rutile SnO₂
functional: AM05
Voigt–Reuss–Hill shear modulus: 88.56 GPa
aggregate Young's modulus Y (VRH): 229.3 GPa
experiment: shear modulus 98 GPa (polycrystal, ultrasonic), Young's modulus 263 GPa (298 K)

trigonal Sc₂YN₃ (P3̄m1, No. 164)
functional: MACE-MPA-0 (machine-learned potential)
Voigt–Reuss–Hill shear modulus: 145.8 GPa
aggregate Young's modulus Y (VRH): 347.2 GPa
C11: 381.0 GPa
C12: 91.44 GPa
C13: 87.29 GPa
C33: 390.9 GPa

diamond cubic Si (Fd-3m)
functional: DFT (LDA)
Voigt–Reuss–Hill shear modulus: 65.84 GPa
aggregate Young's modulus Y (VRH): 161.0 GPa
C11: 164.0 GPa
C12: 63.12 GPa
C44: 78.71 GPa
experiment: shear modulus 63.7 GPa (diamond cubic, 300 K, square root of c44(c11-c12)/2 from single-crystal constants), Young's modulus 179 GPa (single crystal, 298 K, whisker), C11 165.64 GPa (diamond, single crystal), C12 64 GPa (single crystal, 300 K), C44 79.6 GPa (diamond, single crystal, pure)

Pb5STe4 (I4/mmm)
functional: PET-MAD-S 1.6 (machine-learned potential)
Voigt–Reuss–Hill shear modulus: 20.31 GPa
aggregate Young's modulus Y (VRH): 52.09 GPa
C11: 67.18 GPa
C12: 44.90 GPa
C13: 7.44 GPa
C33: 105.2 GPa